First-principles data

Pd3TeSe5 in R3; HSE; E_f: -0.3 eV per atom
La2SrIn in P4/mmm; r²SCAN; Fermi velocity averaged over the Fermi surface: 2.055 10⁵ m/s; isotropically averaged Drude plasma energy: 2.689 eV; ab-plane unscreened plasma frequency: 3.145 eV; ħω_p,c: 1.381 eV; orientation-averaged ρλ product: 19.18 10⁻¹⁶ Ω m²; basal-plane ρλ: 14.36 10⁻¹⁶ Ω m²
tetragonal rutile SnO2, [001]–[110] shear strain: +1.2%; rigid-ion Morse (force field) (remark: without LO-TO splitting); maximum zone-center phonon frequency (no LO-TO splitting): 858 cm-1; vs expt.: unstrained SnO2 (rutile, P42/mnm): highest zone-centre phonon = 776 cm⁻¹ (single crystal, B2g, Raman)
ScNb4Cu in P4/mmm, same cell size and shape as ScZr4Cu; GGA-PBEsol; out-of-plane (c-axis) ρλ product: 13.61 10⁻¹⁶ Ω m²
CaSnTi2O6 in Amm2; LDA; lowest Γ-point phonon frequency excluding acoustic modes (imaginary reported as negative): 95.54 cm-1
B2 FeSi; r²SCAN; mean density of states in a window of roughly ±0.2 eV centred on E_F: 0.298 states/eV per atom; modulus of rigidity (Hill average): 131.2 GPa; Young's modulus (Voigt–Reuss–Hill average): 338.9 GPa; C11: 495.6 GPa; C12: 158.3 GPa; C44: 110.8 GPa; vs expt.: FeSi (P213): shear modulus = 116.5 GPa (ultrasonic interferometry with synchrotron X-rays), Young's modulus = 312 GPa (polycrystal, 273 K, flexural resonance)
YCuS2 in P2/m; r²SCAN; directionally averaged hole effective mass (harmonic mean): 0.563 m_e
K2SrCd2S4 in C2/m; GGA-PBEsol; lowest Γ-point phonon frequency excluding acoustic modes (imaginary reported as negative): 50.10 cm-1; mean electronic dielectric constant ε_∞: 4.597; long-wavelength index of refraction (isotropic average): 2.144
Ga3AsSb2 in P3m1; LDA; mean density of states in a window of roughly ±0.2 eV centred on E_F: 0.035 states/eV per atom
PtNi2Ga in P4/mmm; LAK; mean density of states in a window of roughly ±0.2 eV centred on E_F: 0.419 states/eV per atom; Fermi velocity averaged over the Fermi surface: 3.683 10⁵ m/s; spin polarization around the Fermi energy: -46.38 %; highest spin magnetic moment among all atomic sites: 0.606 μ_B
Hf2Ru3Ni in R-3m; LDA; cell volume per atom: 15 A^3/atom
zinc-blende MgSe in F-43m; GGA-PBEsol; cell volume per atom: 26 A^3/atom
Sc3In2AgSe8 in R3m; r²SCAN; directionally averaged hole effective mass (harmonic mean): 0.542 m_e
K2NaGaI4 in P2/m; PET-OMat-S (machine-learned potential) (remark: without LO-TO splitting); maximum zone-center phonon frequency (no LO-TO splitting): 129 cm-1
MoNi4 in I4/m; PET-OMat-S (machine-learned potential) (remark: without LO-TO splitting); maximum zone-center phonon frequency (no LO-TO splitting): 251 cm-1
Lu2Mn3NiSn4 in C222; PBEsol+DMFT; long-time d-shell moment in the paramagnet (maximum over sites): 3.123 μ_B; max. d-shell μ_inst: 3.350 μ_B
Sr2ZnTe2F2 in P-4m2; GGA-PBEsol; low-frequency dielectric constant: 13
LiYS2 in I4_1/amd, (001) plane strained biaxially by -0.8%; r²SCAN; lattice constant a: 5.387 Å; unit-cell parameter c: 11.26 Å; D_calc: 3.252 g/cm³; nearest-neighbor distance averaged over all atoms: 2.695 Å; shortest Li–X distance (X in the first shell): 2.695 Å; maximum first-shell bond length around lithium: 2.897 Å
Mn2CoGa in F-43m, (001) plane strained biaxially by +3.6%; AM05; mean density of states in a window of roughly ±0.2 eV centred on E_F: 1.107 states/eV per atom; Fermi velocity averaged over the Fermi surface: 1.855 10⁵ m/s; spin polarization around the Fermi energy: -30.45 %; highest spin magnetic moment among all atomic sites: 2.948 μ_B
KLiS in P-6m2; TASK (remark: doubtful); directionally averaged hole effective mass (harmonic mean): 1.322 m_e
CaMnBr5Cl in P1; r2SCANh; magnetic moment per atom: 0.4 μB per atom
Sc2Al3N5 in Imm2; optB88-vdW (remark: doubtful); directionally averaged hole effective mass (harmonic mean): 4.617 m_e
WRh2Al in I4/mmm; HISS; mean density of states in a window of roughly ±0.2 eV centred on E_F: 0.722 states/eV per atom; Fermi velocity averaged over the Fermi surface: 3.320 10⁵ m/s
TaNiGe in P-62m; PET-OMat-S (machine-learned potential) (remark: without LO-TO splitting); maximum zone-center phonon frequency (no LO-TO splitting): 266 cm-1